Simulation summary

Formula & Space group & Case & experiment & Method & Remark & Computed bandgap energy [eV] \\
\hline
In$_{3}$AlN$_{4}$ & #31 & - & - & an optimally tuned hybrid with spin-orbit coupling & - & 1.72 \\
CrVO4-type VPO4 & Cmcm & - & - & r2SCAN+rVV10 & - & 0.80 \\
RbClO4 & I41/amd & - & - & hybrid DFT (HSE06) & - & 7.64 \\
CsPbClF$_{2}$ & #127 & - & - & r2SCAN+rVV10 & - & 3.02 \\
UPt & #63 & spin-paired calculation & UPt (phase not stated): band gap 0 eV (a metal, no gap) & DFT (r2SCAN) & - & 0.00 \\
KTl$_{2}$AlF$_{6}$ & #225 & - & - & an optimally tuned hybrid with spin-orbit coupling & - & 8.14 \\
manganese(III) oxyhydroxide (MnO(OH)) & #62 & - & - & DFT (r2SCAN) & - & 1.31 \\
CsAgMnF$_{6}$ & #216 & - & - & r2SCAN+U & - & 1.97 \\
KBiTc$_{2}$O$_{6}$ & #146 & - & - & hybrid DFT (HSE06) & - & 2.22 \\
Na$_{2}$Mn$_{3}$I$_{8}$ & #166 & - & - & r2SCAN+U & - & 3.20 \\
NaBaAs & P-62m & - & - & an optimally tuned hybrid with spin-orbit coupling & - & 1.60 \\
Li$_{2}$SiTeO$_{6}$ & #146 & - & - & DD-r2SCANH with spin-orbit coupling & - & 7.36 \\
TlY2AsSe2 & R-3m & - & - & hybrid DFT (HSE06) & - & 0.41 \\
PdI2Br & C2/c & - & - & hybrid DFT (HSE06) & - & 0.39 \\
TlAlSi$_{2}$Te$_{5}$ & #1 & - & - & hybrid DFT (HSE06) & - & 1.28 \\
RbBaAlF$_{6}$ & #216 & - & - & r2SCAN+rVV10 & - & 8.69 \\
TlCdBr$_{3}$ & #221 & - & - & HSEsol & - & 1.89 \\
Au3Se2Br & Cmcm & - & - & r2SCAN+rVV10 & - & 0.60 \\
LiMn$_{2}$TeO$_{6}$ & #7 & - & - & DFT (r2SCAN) & - & 1.01 \\
chalcopyrite lithium selenogallate & - & - & band gap 3.4 eV (powder, optical band gap) & HSEsol & - & 3.18 \\
TlTiF$_{4}$ & #15 & - & - & hybrid DFT (HSE06) & - & 2.90 \\
Rb$_{9}$Mn$_{2}$Se$_{4}$Br$_{5}$ & #139 & - & - & r2SCAN+rVV10 & - & 2.31 \\
SrAlSiN$_{3}$ & #9 & - & - & hybrid DFT (HSE06) & - & 4.60 \\
CaSiF6 & Cmc21 & - & - & hybrid DFT (HSE06) & - & 10.20 \\
Mo2N2ICl5 & P-1 & - & - & hybrid DFT (HSE06) & - & 1.72 \\
Na2NiF6 & P321 & - & - & hybrid DFT (HSE06) & - & 4.70 \\
HoBi2O4Br & P4/mmm & - & - & DFT-PBE & 4f levels left out & 1.41 \\
BaCrHO$_{2}$ & #38 & - & - & DFT (r2SCAN) & - & 1.93 \\
CsCuF$_{4}$ & #123 & - & - & hybrid DFT (HSE06) & - & 3.20 \\
LaLuY2O6 & R3 & - & - & hybrid DFT (HSE06) & - & 5.78 \\
Ba$_{3}$GaS$_{4}$Cl & #62 & - & - & r2SCAN+rVV10 & - & 3.57 \\
gold monoiodide (AuI) & #138 & - & - & hybrid DFT (HSE06) & - & 3.49 \\